Computed values

Pt4SeS3O16 (Imm2) / r²SCAN+D3(BJ) / average volume per atom: 11.5 Å³/atom
Ni6TiSi3Ge (Amm2) / MACE-MPA-0 (machine-learned potential) / average volume per atom: 12.3 Å³/atom
GaAl₄P₂Sb₃ (Imm2) / HSE06 / average volume per atom: 25.4 Å³/atom
Ti2Al (Pnma) / EAM (force field) (remark: doubtful: it relaxed to a cell whose proportions differ from the given one's by over 8%) / average volume per atom: 17.1 Å³/atom
potassium iridium sulfide (KIrS₂) (P3̄m1) / r2SCAN / average volume per atom: 20.3 Å³/atom
Ga₃AlP₃As (Pmm2) / PET-OMat-S+D3(BJ) (machine-learned potential) / average volume per atom: 20.8 Å³/atom
Zr2Ti3VN8 (Cm) / HSE06 / average volume per atom: 10.0 Å³/atom
Pb₄STeSe₂ (P4/mmm) / HSE06 / average volume per atom: 30.1 Å³/atom
intermetallic Co₆Al₅Ga₃ (Pm) / r2SCAN / average volume per atom: 12.7 Å³/atom
CdZn₂SSe₂ (C222) / Stillinger-Weber (force field) / average volume per atom: 22.2 Å³/atom
intermetallic InNiBi (F4̄3m) / r2SCAN / average volume per atom: 21.7 Å³/atom
LaGa4Al (Cmcm) / r2SCAN / average volume per atom: 20.2 Å³/atom
intermetallic Mg₄La₂PtPd (Amm2) / SevenNet-0 (machine-learned potential) / average volume per atom: 23.9 Å³/atom
Ga3Al2P3Sb2 (Imm2) / SevenNet-0 (machine-learned potential) / average volume per atom: 23.8 Å³/atom
intermetallic Mg₈RhAu₃ (C2/m) / r2SCAN / average volume per atom: 18.1 Å³/atom
intermetallic CaPdCd (Pnma) / PBEsol / average volume per atom: 21.7 Å³/atom
Cu₂ZnGeSe₄ (Fmm2) / r2SCAN / average volume per atom: 21.8 Å³/atom; vs measured: Cu2ZnGeSe4 (I-42m): volume 21.73 Å³/atom (diffraction)
LaAgOSe (P4/nmm) / r²SCAN+D4 / average volume per atom: 19.8 Å³/atom
intermetallic Mg₄IrPtIn₂ (P6̄m2) / PBEsol / average volume per atom: 19.2 Å³/atom
TiMo₃W₂PtAl (Pm) / r²SCAN-L / average volume per atom: 15.6 Å³/atom
Ta3NbRu2 (Amm2) / HSE06 / average volume per atom: 16.4 Å³/atom
rubidium mercury tin sulfide (Rb₂Hg₃Sn₂S₈) (P1̄) / r2SCAN / average volume per atom: 29.4 Å³/atom
intermetallic PtCu₂Al (I4̄m2) / EAM (force field) / average volume per atom: 13.1 Å³/atom
BaBiLiSSe₂ (Cmcm) / PBEsol / average volume per atom: 25.4 Å³/atom